We ran MS0 on monoclinic Sr4RuN4 (space group C2/c) and found that its N(E) within ~0.4 eV of EF is 0.371 states/eV per atom. We ran PBEsol on K3MgCdBiO6 (space group C2) (remark: doubtful) and found that its hole effective mass (harmonic mean over directions) is 1.979 m0. When rhombohedral bismuth ferrite (under biaxial strain of -1% in the (10-10) plane) is calculated with r²SCAN, the max. atomic spin moment ms is 3.875 μB, the energy difference ΔE with respect to the unstrained lattice is 1.075 meV per atom and the avg. in-plane stress (+ = tension) is -1.442 GPa. When unstrained BiFeO3 (rhombohedrally distorted perovskite, R3c) is measured, the ordered moment is 4.11 μB (single crystal, for Fe). We ran PBEsol on hexagonal YPtAl (space group P-62m) (remark: without LO-TO splitting) and found that its top zone-centre optical mode is 310 cm-1.